Simulation summary

Calculations on the cesium silver titanium sulfide Cs₂Ag₂TiS₄ (space group P4₂/mcm, No. 132) with DFT (PBEsol) yield a hole mass (harmonic mean over directions) of 0.576 m_e. Calculations on the yttrium iron aluminum oxide Y₂FeAlO₆ (space group P4/mmm, No. 123) with DFT (PBE) (remark: doubtful) yield a net moment of 0.22 μB per atom. Calculations on Cs2PtC2 (space group P-3m1) (-2.25% biaxial strain in the (10-10) plane) with DFT (r2SCAN) yield a computed smallest direct gap of 1.167 eV. Calculations on the zirconium nickel silicide Zr₃NiSi₄ (space group Pm, No. 6) (under an applied pressure of 7.5 GPa) with DFT (PBE) yield a density of states at the Fermi level of 0.557 states/eV per atom. With DFT (PBEsol), we obtain for ordered Ga₄Sn₀.₅Ge₀.₅O₈ (space group P-1, No. 2) a hole mass (harmonic mean over directions) of 3.077 m_e. Calculations on SnTiS4 (space group P2/m) (on the lattice of SnGeS4) with DFT-LDA yield a density of states at the Fermi level of 0.184 states/eV per atom. Calculations on Zr2CN (space group P4/mmm) (+3% biaxial strain in the (100) plane) with DFT (PBE) (remark: without LO-TO splitting) yield a top optical phonon of 485 cm⁻¹. With SevenNet-l3i5 (machine-learned potential), we obtain for ordered Ba₀.₅Sr₀.₅TiO₃ (space group P4mm, No. 99) a volume of 12.9 Å³ per atom. With PBE+D3(BJ), we obtain for TaPtTe4 (space group P2/m) a density of 9.434 g/cm³, a mean distance to the nearest neighbour of 2.735 Å, a lattice constant a of 5.820 Å, a lattice constant b of 3.840 Å, a lattice constant c of 6.983 Å and a β of the conventional cell of 91.19 °. Measurements on unstrained LaNi2P2 (I4/mmm) find a = 4.007, c = 9.632 Å (295 K, X-ray diffraction). With DFT (PBE), we obtain for the lanthanum nickel phosphide LaNi₂P₂ (space group I4/mmm, No. 139) (under uniaxial strain of -1% in the [110] direction) a lattice constant a of 3.994 Å, a lattice constant c of 9.693 Å, a density of 6.834 g/cm³, a mean distance to the nearest neighbour of 2.462 Å, a shortest distance from La to its first shell of neighbours of 3.080 Å and a longest distance from La to its first shell of neighbours of 3.140 Å. As measured, SrTiO3 (Pm-3m) at ambient pressure has a volume of 11.91 Å³/atom (diffraction). Calculations on the strontium titanium oxide SrTiO₃ (space group P4mm, No. 99) (under an applied pressure of 5 GPa) with LAK yield a volume of 11.9 Å³ per atom. With PET-OMAD-S (machine-learned potential), we obtain for TaTiN2 (space group P-6m2) (remark: without LO-TO splitting) a top optical phonon of 613 cm⁻¹. In the lab, Nb (Im-3m) shows a volume of 18.07 Å³/atom (diffraction). Calculations on Nb (space group Im-3m) with DFT (r2SCAN) yield a volume of 18.0 Å³ per atom. Calculations on ordered Ge₀.₈₇₅Si₀.₁₂₅ (space group Pmm2, No. 25) (under biaxial strain of +3% in the (100) plane, other dimensions fixed) with hybrid DFT (HSE06) yield a computed band gap of 0.31 eV. With DFT (PBEsol), we obtain for the yttrium scandium gallium nitride YScGaN₃ (space group Imm2, No. 44) (under biaxial strain of -3% in the (001) plane) a volume of 11.3 Å³ per atom. With SevenNet-l3i5 (machine-learned potential), we obtain for Ge1 Sc2 Se2 Te2 (space group R-3m, No. 166) (remark: without LO-TO splitting) a top optical phonon of 298 cm⁻¹. Calculations on the yttrium aluminum oxide Y₃AlO₆ (space group R3, No. 146) with DFT (PBE) yield an energy of formation of -3.35 eV per atom. With DFT (PBE), we obtain for Cu12As4S13 (space group I-43m) (+1% biaxial strain in the (001) plane) a density of states within about 0.4 eV of the Fermi level of 0.338 states/eV per atom. Calculations on Cd6 Se1 Te5 (space group P3m1, No. 156) with DFT (PBEsol) yield a hole mass (harmonic mean over directions) of 0.137 m_e. With DFT (PBE), we obtain for ordered CdS₀.₅Se₀.₅ (space group Cm, No. 8) (+3% shear, axes [100] and [010]) a mean electron mass of 0.08 electron masses. With DFT (PBEsol), we obtain for BiSb (space group P63mc) an energy relative to the R3m structure of 175.3 meV/atom. When Ni2MnIn (Fm-3m) is measured, the ordered moment is 3.7 μB (for Mn, 15 K, XMCD). Calculations on Ni₂MnIn intermetallic (space group P4₂/mmc, No. 131) with DFT (PBEsol) yield a density of states within about 0.4 eV of the Fermi level of 0.695 states/eV per atom, a spin polarisation near the Fermi level of -27.03 % and a largest spin moment on one atom of 3.598 μB. Calculations on the scandium copper indium oxide ScCu₂InO₄ (space group C2/m, No. 12) (under biaxial strain of +1.2% in the (100) plane) with PBE+U yield a computed band gap of 1.15 eV. With DFT (PBE), we obtain for the sodium lanthanum zirconium oxide NaLaZr₂O₆ (space group Fm-3m, No. 225) (remark: doubtful: it includes the strain energy of another functional's geometry) an energy of formation of -3.06 eV per atom. With DFT (PBEsol), we obtain for CdZn3O4 (space group Pm) (-1% uniaxial strain along [010]) an energy relative to the unstrained cell of 0.449 meV/atom and a uniaxial stress, positive in tension of -0.983 GPa. Calculations on ordered Hg₀.₅Zn₀.₅Se₀.₅Te₀.₅ (space group P3m1, No. 156) (keeping the CdZnSeTe lattice) with DFT (PBE) (remark: without LO-TO splitting) yield a top optical phonon of 198 cm⁻¹. Calculations on the strontium ruthenium tin oxide Sr₂RuSnO₆ (space group I4/m, No. 87) with SCAN (remark: doubtful: it includes the strain energy of another functional's geometry) yield an energy of formation of -2.22 eV per atom. With MS2, we obtain for ordered Ga₀.₅Al₀.₅P₀.₅Sb₀.₅ (space group P3m1, No. 156) (+3.38% shear, axes [1-100] and [0001]) an energy relative to the unstrained cell of 2.727 meV/atom and a shear stress of 1.044 GPa. In experiments on ThTi2O6 (C2/c), a = 10.799, b = 8.57, c = 5.192 Å (single crystal, single-crystal XRD, on the paper's own axes). In experiments on unstrained ThTi2O6 (α, C2/c), the density is 6.462 g/cm³ (synthetic, flux method, X-ray diffraction). Calculations on ThTi2O6 (space group C2/c) (-1% uniaxial strain along [010]) with DFT (r2SCAN) yield a lattice constant a of 10.84 Å, a lattice constant b of 8.508 Å, a lattice constant c of 5.219 Å, a density of 6.447 g/cm³, a mean distance to the nearest neighbour of 1.957 Å and a shortest distance from Ti to its first shell of neighbours of 1.862 Å. With PBE+U, we obtain for the calcium iron fluoride Ca₃FeF₈ (space group Cmcm, No. 63) a volume of 15.3 Å³ per atom. Experiment gives HgTe (zincblende, F-43m) a bulk modulus of 43 GPa. With DFT (PBEsol), we obtain for rock-salt HgTe (space group Fm-3m) a bulk modulus of 60 GPa. When unstrained S (Fddd) is measured, the highest zone-centre phonon is 476.8 cm⁻¹ (vibrational spectroscopy below 20 K). With PET-OMAD-S+D3(BJ) (machine-learned potential), we obtain for S (space group P3₂21, No. 154) (under biaxial strain of +1.5% in the (0001) plane) (remark: without LO-TO splitting) a top optical phonon of 490 cm⁻¹.